Simulation summary

## C₂Cr₃ (space group Cmcm)
PBEsol results
K0: 337 GPa
lab value: C2Cr3 (Pnma): bulk modulus = 319 GPa (polycrystal, ultrasonic interferometry)

## Ga₃O₁₂Sc₂Y₃ (space group Ia3̄d), (100) facet
r2SCAN results
specific surface energy: 1.61 J/m^2